orthorhombic NbW2Mo4 in Fmmm, orthorhombic, (110) face, 6.4 Å thick
functional: r2SCAN+SOC
D(E) averaged from about 0.2 eV below to about 0.2 eV above E_F: 0.850 states/eV per atom

orthorhombic In2Ga3AsSb4 in Imm2, orthorhombic, (010) face, 4.4 Å thick
functional: LDA
calculated E_g (direct): 0.532 eV

tetragonal TiTa2NbC4 in I-4m2, tetragonal
functional: PET-OMat-S (machine-learned potential)
remark: without LO-TO splitting
ω_max(Γ): 634 cm^-1

Zr2TaSi2 in P4/mbm
functional: AM05
remark: doubtful: the average over energy may be far from the value at the Fermi level itself, and can even change the other way
D(E) averaged from about 0.4 eV below to about 0.4 eV above E_F: 0.468 states/eV per atom

Sr2FePbO6 in P21/c, neutral Fe-on-Pb antisite, 40-atom cell, from the pure elements
functional: r2SCAN+rVV10
remark: not the ground state; doubtful: it includes the strain energy of another functional's geometry
defect formation enthalpy ΔH_f: -1.60 eV

NaAsS2 in Cc, neutral Na vacancy, 32-atom cell
functional: DD-RSH-CAM
calculated maximum gap around the Fermi energy: 2.017 eV
calculated HOMO-LUMO gap: 0.000 eV
measured: undoped NaAsS2 (P21/c): band gap 2.23 eV

orthorhombic ZrIrP in Pnma, orthorhombic, point defect Te_{P}, 1 out of 8
functional: HSE12s
D(E) averaged from about 0.4 eV below to about 0.4 eV above E_F: 0.216 states/eV per atom

tetragonal RuRhPt2Al4 in P4mm, tetragonal
functional: PBEsol
atomic volume: 13.7 A^3/atom

trigonal MgZn2O3 in P-3m1, trigonal, point defect Ag_{Zn} (site 2 of 2), 1 out of 16
functional: r2SCAN
lattice constant a: 3.014 Å
unit-cell edge length c: 14.80 Å
avg. dopant–NN distance (6 neighbors): 2.263 Å
atomic volume change ΔΩ/Ω_0: 1.261 %

rhombohedral CdCoC2O6 in R-3, rhombohedral, point defect Cd_{Co}×, simulation box of 40 atoms
functional: optPBE-vdW
calculated maximum gap around the Fermi energy: 1.029 eV
calculated HOMO-LUMO gap: 0.501 eV

monoclinic Sc2GaAl5N8 in Cm, monoclinic, point defect Ga_{i}×, simulation box of 32 atoms
functional: mTASK
calculated maximum gap around the Fermi energy: 2.382 eV
calculated HOMO-LUMO gap: 0.000 eV

orthorhombic Ta3NbPd8 in Immm, orthorhombic
functional: LDA
D(E) averaged from about 0.4 eV below to about 0.4 eV above E_F: 0.597 states/eV per atom